First-principles data

[r2SCAN+U] spinel Fe2MnO4 (Fd-3m, cubic), gap: HSE06, wavelength: 589, thickness: 30: calculated Kane energy EP of the lowest direct interband transition = 0.03 eV
[DD-r2SCANH with spin-orbit coupling] CuGaMgSe3 (Cm, monoclinic): Eg^dir − Eg (DD-r2SCANH) = 0.00 eV
[r2SCAN+U] CuO8P2V (P-1, triclinic): integrated molar absorption coefficient of the strongest IR line = 3214 km/mol per formula unit, total IR intensity per unit volume = 110.50 km/mol per Å³, relative contribution of the strongest band to the total infrared intensity = 22 %, highest zone-centre vibrational wavenumber excluding the longitudinal-optical (LO) shift = 1180 cm⁻¹
[DD-r2SCANH with spin-orbit coupling] AsN9 (P21/c): calculated energy gap = 6.05 eV
[r2SCAN+rVV10] SrIrAs (P213): bulk modulus K = 96 GPa
[DFT-r2SCAN] tetragonal Mo5Si3, (112) face: surface energy = 2.55 J m-2
[r2SCAN+rVV10] Br5Cs2In (Pnma, orthorhombic): E_f = -1.59 eV atom⁻¹
[TASK] Ba2OTe (P4/nmm, tetragonal): calculated direct–fundamental bandgap difference (TASK) = 0.00 eV
[DFT-r2SCAN] CGaK2O7P (P21/m, monoclinic): shear modulus μ = 14 GPa, Young's modulus = 38 GPa
[r2SCAN, for the best-conducting or the mean polarisation] Al4FeMn (P4/mmm, tetragonal) (remark: above a zero of ε1 at 0.56 eV that is too damped to count): energy of the lowest-lying plasmon mode for the most conducting or the mean polarization = 18.69 eV
[Boltzmann equation in r2SCAN+U, with Cd's mass set to 65.4] As4Cd3Ni3O16 (P21/c, monoclinic), temperature: 300, mass of: Cd, mass: 65.4: mean relative phonon linewidth at room temperature (BTE, r2SCAN+U, one element's mass changed) = 5.50 %, relative coherence contribution to the lattice thermal conductivity at room temperature (BTE, r2SCAN+U, mass of one element modified) = 62.95 %, τ_4ph⁻¹/τ_tot⁻¹ of heat-carrying modes (300 K, BTE, r²SCAN+U, modified mass for one element) = 29.5 %, phonon mean free path at 50% cumulative lattice thermal conductivity at room temperature (BTE, r2SCAN+U, one element's mass changed) = 1.4 nm
[DFT-r2SCAN] Au3Pd4 (R-3m, rhombohedral): ρ = 14.99 g cm⁻³, energy relative to competing phases = 82 meV atom⁻¹, E_coh per atom = 3.82 eV atom⁻¹, DOS at EF = 0.90 per eV per atom
[r2SCAN+U] Ca2NiWO6 (P21/c): maximum on-site magnetic moment = 1.71 μ_B, μ0M = 0.00 T, energy of the lowest non-ferromagnetic order relative to the ferromagnetic state = -10 meV per magnetic atom; vs experiment: ordered moment = 1.94 μB (for Ni, at 10 K, by neutron diffraction, on a powder)
[DFT-r2SCAN] YS (Pm-3m): E_f = -1.88 eV atom⁻¹
[DFT-r2SCAN] As2ErNi4 (P42/mnm, tetragonal): ρ = 9.57 g cm⁻³, energy relative to competing phases = -1 meV atom⁻¹, DOS at EF = 0.68 per eV per atom
[r2SCANh] luzonite-type Ga3InP4 (P-43m, cubic): calculated energy gap = 2.14 eV
[phonons at Γ and the response to a field (r2SCAN)] ZnGaON (Pmc21): static relative permittivity supplied to AMSET = 10.4, effective PO phonon energy ħω_PO = 68 meV
[DFT-r2SCAN] Cr (Pm-3n, cubic): magnetization M = 0.00 Bohr magnetons per atom
[r2SCAN+U] O3VZr (R3c, rhombohedral): magnetization M = 0.00 Bohr magnetons per atom
[DFT-HSE06] CaNb3O6 (Immm, orthorhombic): calculated direct band gap = 0.50 eV
[DFT-r2SCAN] Au3Y (Pmmn, orthorhombic): E_f = -0.76 eV atom⁻¹
[r2SCAN+rVV10] Pd2Sr3 (R-3, rhombohedral), (02-21) face: workfunction = 2.47 eV
[DFT-r2SCAN] O6Ru2Sr (P-31m, trigonal), (10-12) face: surface energy = 0.94 J m-2
[r2SCAN+rVV10] P2S3 (Pnma), (610) surface: E_vac − E_VBM = 5.49 eV